Calculated properties

tetragonal AlGaP2 in P-4m2, no. 115, -2.25% uniaxial deformation along [110]
functional: rSCAN
average volume per atom: 20.4 Å3/atom

monoclinic HfZrO4 in P21/c, no. 14
functional: SevenNet-l3i5 (machine-learned potential)
average volume per atom: 13.0 Å3/atom

triclinic K2ClBr in P-1, no. 2
functional: SevenNet-0+D3(BJ) (machine-learned potential)
average volume per atom: 32.9 Å3/atom

β-quartz SiO2, +1.6% biaxial strain parallel to (0001)
functional: PET-MAD-S 1.6 (machine-learned potential)
average volume per atom: 13.8 Å3/atom
expt.: unstrained SiO2 (P6222): volume 13.23 Å³/atom (diffraction)

orthorhombic HfZrTi2O8 in C222, no. 21, +2% biaxial strain parallel to (100)
functional: CHGNet 0.3.0 (machine-learned potential)
average volume per atom: 13.3 Å3/atom

Ruddlesden-Popper Sr2HfO4 in I4/mmm
functional: CHGNet 0.3.0 (machine-learned potential)
average volume per atom: 15.5 Å3/atom

beta-Ge3N4
functional: DFT-PBE
average volume per atom: 12.7 Å3/atom

beta-GaSe in P63/mmc, no. 194
functional: DFT (LDA)
average volume per atom: 23.8 Å3/atom
expt.: volume 24.13 Å³/atom (diffraction)

tetragonal KScNb2O6 in I-42m, no. 121
functional: DFT-PBE
average volume per atom: 12.5 Å3/atom

tetragonal Ge2OS in P-4m2, no. 115
functional: DFT (LDA)
average volume per atom: 16.6 Å3/atom

orthorhombic ScNbPb2F6 in Amm2, no. 38
functional: r2SCAN+rVV10
average volume per atom: 15.8 Å3/atom

InGa3N2As2 in Amm2
functional: DFT (LDA)
average volume per atom: 17.1 Å3/atom

Cd6S4SeTe in P3m1
functional: PET-MAD-S 1.6 (machine-learned potential)
average volume per atom: 27.4 Å3/atom

pyrargyrite Ag3SbS3 in R3c, no. 161
functional: PET-OMAD-S+D3(BJ) (machine-learned potential)
average volume per atom: 19.8 Å3/atom
expt.: volume 21.94 Å³/atom (diffraction)

ScGa2AlSe6 in R3
functional: MACE-MPA-0 (machine-learned potential)
average volume per atom: 22.9 Å3/atom

tetragonal Cs2NaLaCl6 in P4/mmm, no. 123, P = 8 GPa
functional: DFT-PBEsol
average volume per atom: 26.3 Å3/atom